DFT results

compound & space group & system & method & remark & theoretical band gap [eV] & lab value \\
\hline
Ti$_{2}$NbSe$_{6}$ & #148 & - & HSE12s & - & 0.00 & - \\
CsInH$_{4}$ & #216 & - & SCAN0 & - & 6.15 & - \\
HfAu$_{4}$Al$_{3}$ & #123 & - & HSE06 & - & 0.00 & - \\
K$_{2}$Pt$_{3}$Se$_{4}$ & #69 & - & r2SCAN & - & 1.07 & - \\
GaAl$_{2}$P$_{2}$Sb & #44 & - & vdW-DF-C09 & - & 0.76 & - \\
KRbMg$_{3}$GeP$_{4}$ & #3 & ε = +2.4% along [001], all other strain components zero & HSE06 & - & 1.67 & - \\
CsCuC$_{2}$ & #123 & in the RbCuC$_{2}$ lattice & SG4 & - & 1.40 & - \\
CuCd$_{2}$GaSe$_{4}$ & #82 & - & HSE06 & - & 1.23 & - \\
Ni3InAl2 & P4/mmm & - & HSE12s & - & 0.00 & - \\
NbS & #8 & - & HSE12s & - & 0.00 & - \\
Al$_{5}$B$_{2}$P$_{2}$Sb$_{5}$ & #160 & in the Al$_{5}$B$_{2}$P$_{2}$As$_{5}$ lattice & mBEEF & - & 0.00 & - \\
Ru$_{4}$Al$_{7}$In$_{5}$ & #8 & - & HSE06 & - & 0.00 & - \\
Si$_{2}$Te$_{3}$ & #162 & - & r2SCAN+rVV10 & - & 0.00 & Si2Te3 (hexagonal, P-31c): band gap = 1.89 eV \\
KCdF$_{2}$Br & #123 & - & HSE06 & - & 4.07 & - \\
InAl$_{2}$P$_{2}$As & #119 & -4.5% biaxial strain in (110), no Poisson relaxation & GW (G0W0 from r2SCAN) & - & 1.87 & - \\
Pb4SSeTe2 & R-3m & - & PBEsol+SOC & doubtful: the gap is so narrow that the bands may be crossed or inverted & 0.03 & - \\
PbCdSn$_{2}$Se$_{4}$ & #10 & biaxial ε$_{∥}$ = -0.8%, (001) plane & HSE06 & - & 0.00 & - \\
TiNiIrSn & #119 & - & HSE06 & doubtful & 0.38 & - \\
Cd$_{2}$MgSTe$_{2}$ & #119 & - & HSE06 & - & 1.99 & - \\
SrCa$_{2}$Te$_{3}$ & #164 & - & GLLB-SC & - & 3.23 & - \\
La$_{2}$Co$_{2}$PbSi & #99 & - & PBEsol+DMFT & - & 0.00 & - \\
HfPb$_{2}$ & #63 & - & HSE06 & - & 0.00 & - \\
beta-BeO & - & biaxial ε$_{∥}$ = +1%, (110) plane & LDA & - & 6.95 & unstrained BeO (wurtzite, P63mc): band gap = 10.6 eV \\
Al$_{2}$Pt & #140 & - & HISS & - & 0.00 & Al2Pt (Fm-3m): band gap = 0 eV (a metal, no gap) \\
MgCu$_{2}$SiSeTe$_{3}$ & #8 & - & BLYP & - & 0.30 & - \\
B$_{2}$NP & #156 & at 8 GPa & revM11 & - & 5.25 & - \\
HfZr$_{2}$S$_{6}$ & #12 & - & SCAN+rVV10 & - & 1.15 & - \\
AlHfTaO6 & P42nm & on the lattice of ScHfTaO6 & HSE06 & - & 4.40 & - \\
RuAgZnSn & #216 & - & PBEsol+DMFT & - & 0.00 & - \\
Sb2S2Se & R-3m & at 4.5 GPa & HSE06+D3(BJ) & - & 0.28 & Sb2S2Se (alloy, Pnma): band gap = 1.42 eV (film, optical transmission) \\
stannite-type Cu$_{2}$CdSnTe$_{4}$ & - & - & GW (G0W0 from HSE06) & - & 0.58 & - \\
RbBrCl$_{2}$ & #194 & - & r2SCAN & - & 2.79 & - \\